Simulation summary

RbBiGeO4 (space group P21/m) by r2SCAN meta-GGA → mean atomic volume 18.9 A^3/atom
KSbSe2 (space group P-1) by r²SCAN+rVV10 → mean atomic volume 30.2 A^3/atom [experimental value: volume 30.48 Å³/atom (diffraction)]
BiBaLiSe3 (space group P2_1/m) by r²SCAN+rVV10 → mean atomic volume 28.4 A^3/atom
NbFeGe2 (space group P4/nmm) by r2SCAN meta-GGA → mean atomic volume 15.3 A^3/atom